Calculated properties

## Mg₂CdZnTe₄ (space group No. 115), +2% biaxial strain parallel to (110)
SCAN results
calculated bandgap energy: 1.73 eV

## LaY₂ZrO (space group No. 123)
DFT-LDA results
calculated bandgap energy: 0.00 eV

## Cd₆HfO₈ (space group No. 225)
DSH+SOC results
calculated bandgap energy: 2.29 eV

## CsNaMg₂SbAs (space group No. 44)
HSE06 hybrid DFT results
calculated bandgap energy: 1.39 eV

## Pb3Hg2SeTe4 (space group R-3m)
PBEsol0 results
calculated bandgap energy: 0.39 eV

## Ba₄SiGeS₄Se₄ (space group No. 6), [010] axis strained by +1.5%, remaining dimensions unchanged
HSE06 hybrid DFT results
calculated bandgap energy: 3.17 eV

## CaMg₃Te₄ (space group No. 215)
evGW0@r²SCAN results
calculated bandgap energy: 3.93 eV

## TiRhCu (space group No. 15), under biaxial strain of +4.5% in the (010) plane, other dimensions fixed
BLYP results
calculated bandgap energy: 0.00 eV

## Zn2GeO4 (space group Pbam)
r²SCAN+rVV10 results
calculated bandgap energy: 2.29 eV
experiment: Zn2GeO4 (R-3): band gap 4.4 eV (powder, diffuse reflectance)

## In7P2As3Sb2 (space group R3m), -2.25% uniaxial strain along [1-100], other dimensions held
TM results
calculated bandgap energy: 0.00 eV

## ZnGa₂STe₂Se (space group No. 1), +1.6% biaxial strain parallel to (100)
HSE06 hybrid DFT results
calculated bandgap energy: 1.73 eV

## RhPdAs (space group No. 216), lattice parameters set to RhNiAs values
HSE06 hybrid DFT results
calculated bandgap energy: 0.00 eV

## Mg₆Ga₃Si₂Ge (space group No. 5), -2.4% biaxial strain parallel to (001)
BEEF-vdW results
calculated bandgap energy: 0.00 eV

## KAlSiO4 (space group I-4)
HSE06 hybrid DFT results
calculated bandgap energy: 6.40 eV

## GeTiO₄ (space group No. 47), lattice parameters set to GeSiO₄ values
HSE06 hybrid DFT results
calculated bandgap energy: 3.52 eV

## TiNiGe (space group Pnma)
HSE06 hybrid DFT results
calculated bandgap energy: 0.00 eV